| compound | symmetry | system | method | enthalpy of formation [eV per atom] | observed |
|---|---|---|---|---|---|
| HgTaSeS | Pc, #7 | - | r2SCAN+rVV10 | -0.80 | - |
| V$_{2}$CTe | P6$_{3}$/mmc, #194 | - | PBEsol | -0.34 | - |
| LuHfN2 | P4/mmm | no spin | r2SCAN | -1.99 | - |
| Mn$_{2}$FeCo$_{2}$ | I4/mmm, #139 | - | r2SCAN | -0.21 | - |
| α-germanium selenide | - | - | r2SCAN+rVV10 | -0.21 | formation enthalpy -50.3 kJ/mol (298.15 K) |
| TlCu$_{3}$S$_{2}$ | C2/m, #12 | - | r2SCAN | -0.29 | formation enthalpy -159 kJ/mol (298 K, EMF) |
| Mn$_{2}$HF$_{3}$ | C2/m, #12 | - | r2SCAN+U | -2.17 | - |
| Fe5IrB2 | Amm2 | - | r2SCAN | -0.20 | - |
| Hf$_{2}$ZrN$_{4}$ | Cmcm, #63 | - | r2SCAN | -1.86 | - |
| Cu$_{3}$GaS$_{4}$ | P222$_{1}$, #17 | - | r2SCAN | -0.50 | - |
| Na$_{3}$MgP | P4/nmm, #129 | - | r2SCAN | -0.44 | - |
| Sn$_{2}$NbSe$_{2}$ | P6$_{3}$/mmc, #194 | - | rev-vdW-DF2 | -0.54 | - |
| HgBS | P-3m1, #164 | - | r2SCAN+rVV10 | -0.28 | - |
| Li$_{4}$ON$_{2}$ | P4/mmm, #123 | - | r2SCAN | -0.97 | - |
| NbSi$_{2}$P$_{4}$ | R3m, #160 | - | r2SCAN+D4 | -0.40 | - |
| BeAs$_{2}$ | C2/c, #15 | - | r2SCAN | -0.24 | - |
| magnesium nitride | P-3m1, #164 | - | r2SCAN | -0.79 | Mg3N2 (Ia-3): formation enthalpy -463 kJ/mol |
| CuCdSnGeSiAs$_{5}$ | P1, #1 | - | r2SCAN+rVV10 | -0.10 | - |
| WRe4Al4 | I4/mmm | - | r2SCAN | -0.33 | - |
| InNb4O6 | P4/mmm | - | r2SCAN | -2.21 | - |
| NiAs-type manganese telluride | - | - | r2SCAN+U | -0.56 | formation enthalpy -111.3 kJ/mol (powder, 298 K, calorimetry) |
| TiSnF$_{6}$ | C2, #5 | - | PBEsol | -2.98 | - |
| ZnMo2O4 | Imma | - | r2SCAN+U | -1.83 | - |
| MgNb$_{2}$N$_{3}$ | P6$_{3}$/mcm, #193 | - | r2SCAN | -1.38 | - |
| GaAl4N5 | P3m1 | - | r2SCAN | -1.41 | - |
| NaBaTiNbO$_{6}$ | R3m, #160 | - | HSE06 | -2.89 | - |
| BaGe$_{2}$Te$_{5}$ | Fd-3m, #227 | - | r2SCAN+rVV10 | -0.52 | - |
| PaMn$_{2}$ | I4/mmm, #139 | - | r2SCAN | 0.06 | - |
| Na$_{3}$PdC$_{2}$ | R-3m, #166 | - | vdW-DF-cx | 0.19 | - |
| Ti$_{2}$Mo$_{2}$In | I4/mmm, #139 | - | r2SCAN | -0.19 | - |
| barium dimolybdate | Pa-3, #205 | - | r2SCAN | -2.41 | - |
| K$_{2}$SiS$_{4}$ | C2/m, #12 | - | r2SCAN | -1.11 | - |